First-principles data

We ran r2SCAN on Ti3Mo3Al2C4 (No. 156) and found that its E_form is -0.55 eV atom⁻¹.

When MgY6Ag (No. 187) is calculated with PBE, the density of states within about 0.2 eV of the Fermi energy is 1.456 states/eV per atom.

When YAlN2 (No. 156) is calculated with PBEsol, the min. optical phonon freq. at Γ (imag. as negative) is 169.9 cm^-1.

We ran RPBE on a sheet of CoTiO2Br2 (remark: doubtful) and found that its ionisation energy is 5.72 eV.

Experiment gives MgO (rocksalt, Fm-3m) a highest zone-centre phonon of 401 cm⁻¹ (powder, IR absorption). We ran rigid-ion Morse (force field) on B3 magnesium monoxide (remark: without LO-TO splitting) and found that its highest optical phonon frequency at Γ is 476 cm^-1.

We ran PBEsol on CsTlCl3 (Fm-3m) (-1% uniaxial strain along [110]) (remark: doubtful) and found that its electron effective mass m* is 0.25 m_0.

We ran LDA on TaWMoN3 (R3) (remark: doubtful: the average over energy may be far from the value at the Fermi level itself, and can even change the other way) and found that its density of states within about 0.2 eV of the Fermi energy is 0.482 states/eV per atom.

Experiment gives unstrained SiO2 (quartz, P3121) a band gap of 9.0 eV (approximate). When silicon(IV) oxide (No. 5) (shear strain of +3.6% between the [100] and [010] directions) is calculated with PBE0@PBE, the calculated VBM–CBM gap is 8.30 eV.

We ran PBE+U on EuFe3Al9 (No. 12) and found that its largest single-site spin moment (m_max) is 6.680 μB.

When wurtzite aluminum monophosphide ((0001)-plane biaxial strain: +2%) is calculated with r2SCAN (remark: without LO-TO splitting), the highest optical phonon frequency at Γ is 425 cm^-1.

In experiments on unstrained CuTaS3 (Pnma), the band gap is 1.24 eV (photoluminescence). We ran PBE0 on CuTaS3 (Pnma) (+1.2% biaxial strain in the (001) plane) and found that its calculated VBM–CBM gap is 1.90 eV.

We ran rigid-ion Morse (force field) on ilmenite-type MgGeO3 (R-3) (+1.5% uniaxial strain along [11-20]) and found that its strain energy per atom is 2.067 meV per atom and its stress along the uniaxial loading direction (positive for tension) is 4.449 GPa.

When ordered ReSe0.25Te1.75 (No. 156) (using the W4SeTe7 cell parameters) is calculated with PBEsol, the largest single-site spin moment (m_max) is 0.136 μB.

We ran PBEsol on Pb2Zn3S4Se (No. 44) and found that its calculated minimum vertical band gap is 1.153 eV.

When K2Hf2O5 (Pnna) is calculated with WC, the calculated minimum vertical band gap is 4.419 eV.

When MnFe2Ni3 (No. 12) ((100)-plane biaxial strain: -1.5%) is calculated with PBEsol, the mean atomic volume is 10.6 Å³ per atom.

When MgZnZr4O10 (No. 38) is calculated with PBE (remark: without LO-TO splitting), the highest optical phonon frequency at Γ is 690 cm^-1.

Measurements on LuCrO3 (orthorhombic perovskite (GdFeO3 type), Pnma) find a = 5.502, b = 7.481, c = 5.179 Å (295 K, Pnma setting, neutron powder diffraction, on the paper's own axes). We ran PBEsol on orthorhombic lutetium chromite ((001)-plane biaxial strain: +2%) (remark: not the ground state) and found that its lattice constant a is 5.604 Å, its cell parameter along the b axis is 7.574 Å, its unit-cell edge length c is 5.026 Å, its density is 8.560 g/cm3, its mean nearest-neighbor separation is 2.021 Å and its smallest first-neighbour distance of lutetium is 2.172 Å.

When yttrium orthoscandate (No. 167) is calculated with MACE-MPA-0 (machine-learned potential) (remark: without LO-TO splitting), the highest optical phonon frequency at Γ is 669 cm^-1.

Experiment gives Cu3SbS4 (I-42m) a volume of 19.55 Å³/atom (diffraction). We ran LDA on famatinite Cu3SbS4 and found that its mean atomic volume is 18.6 Å³ per atom.

We ran LAK on InAlO3 (Pm-3m) and found that its density of states within about 0.2 eV of the Fermi energy is 0.142 states/eV per atom.

We ran LDA on In2GaAs2Sb (No. 44) (remark: without LO-TO splitting) and found that its highest optical phonon frequency at Γ is 253 cm^-1.

When dicopper telluride (No. 141) is calculated with PBE (remark: doubtful), the density of states within about 0.2 eV of the Fermi energy is 0.043 states/eV per atom.

When B2 cobalt monoaluminide (No. 221) ((001)-plane biaxial strain: +2%) is calculated with EAM (force field), the min. optical phonon freq. at Γ (imag. as negative) is 281.6 cm^-1.